DFT results

formula; space group; case; experiment; method; remark; computed energy gap [eV]
21H-SiC; P3m1, trigonal; +3% biaxial strain in the (0001) plane; unstrained SiC (4H polytype, P63mc): band gap 3.26 eV; hybrid DFT (HSE06); -; 2.32
CsSnI2Br; Pmmm, orthorhombic; started as P21/m; CsSnI2Br (phase not stated): optical gap 1.37 eV (Tauc plot); DFT (r2SCAN); -; 1.82
Sn3SbO4F3; R3; on the lattice of Sn3AsO4F3; -; DSH; -; 4.63
KPdAu3C6N6; P312; -; -; r²SCAN+rVV10; doubtful: a missing or small moment may come from starting with too little spin, or none; 0.00
Ba2CoLiN; P4/mmm; on the lattice of Ba2CoAgN; -; DFT (PBEsol); -; 0.00
Ga5Te6; C2/m; -; -; hybrid DFT (HSE06); -; 0.00
KSbI4; C2/m, monoclinic; +1.5% biaxial strain in the (100) plane, other dimensions held; -; HSE06+D3; -; 2.01
Sm4SbSe3; I4/mmm, tetragonal; -3% biaxial strain in the (001) plane, other dimensions held; -; DFT (PBEsol); -; 0.00
Cu4NiAl5; P4/mmm, tetragonal; -; -; r²SCAN+rVV10; -; 0.00
La4Pd3Rh; Cm; Cc order; -; hybrid DFT (HSE06); -; 0.00
Zr2TiS2Se4; P-3m1, trigonal; -; -; r²SCAN+rVV10; doubtful: the gap is so narrow that the bands may be crossed or inverted; 0.06
Y6As2SbBi3; C2/m, monoclinic; at 2 GPa; -; vdW-DF2; -; 0.00
Mg2SiGeO6; P1, triclinic; +0.75% uniaxial strain along [001]; -; HSE06@PBE; -; 2.55
C6H12S2; P-1, triclinic; -; -; GW (G₀W₀@r²SCAN); -; 4.93
TiPt2Se3Te3; P31m, trigonal; +2.4% biaxial strain in the (0001) plane; -; HSE06+D3(BJ); -; 0.00
In5As2P2Sb; P1, triclinic; P1 order with 56% unlike pairs; -; r²SCANh; -; 0.81
Ag2CoGeSe4; Pmn21, orthorhombic; -; -; hybrid DFT (HSE06); "not the ground state; doubtful"; 1.12
Mg2ZrAu; I4/mmm, tetragonal; -; -; hybrid DFT (HSE06); -; 0.00
PbSnTeSe; Pmm2, orthorhombic; -0.5% uniaxial strain along [100]; -; hybrid DFT (HSE06); -; 0.27
Hf4TiSe8Te2; P3m1; -; -; r²SCAN+rVV10; -; 0.00
ZrSnS4; Imm2, orthorhombic; -; -; hybrid DFT (HSE06); -; 1.73
Cd4SSe2Te; Pmm2, orthorhombic; at 2 GPa; -; HSE06@PBE; -; 1.14
NiPtCuAl3; Pmm2, orthorhombic; -; -; hybrid DFT (HSE06); -; 0.00
HfRhPb; Pnma; on the lattice of HfRhGe; -; HISS; -; 0.00
Ga4Se3S2; C2/m, monoclinic; -; -; DFT (r2SCAN); -; 0.00
NiIrGe2; P21/c, monoclinic; -2.25% biaxial strain in the (001) plane, other dimensions held; -; DFT (PBEsol); -; 0.00
In6AlP7; R3m, rhombohedral; -; -; GW (G₀W₀@r²SCAN); -; 1.59
C14N2H6SeS; P1, triclinic; -; -; TASK; -; 1.85
wurtzite GeC; P63mc; -2.25% biaxial strain in the (0001) plane; -; GW (G₀W₀@PBE); -; 2.91
HfWO5; Pm; +2% biaxial strain in the (001) plane; -; HSE06@PBE; -; 3.22
SbNSe; P21/c, monoclinic; +1% biaxial strain in the (001) plane; -; optB88-vdW; -; 1.04
AgPd2Zn; Fm-3m, cubic; on the lattice of MgPd2Zn; -; SCAN; -; 0.00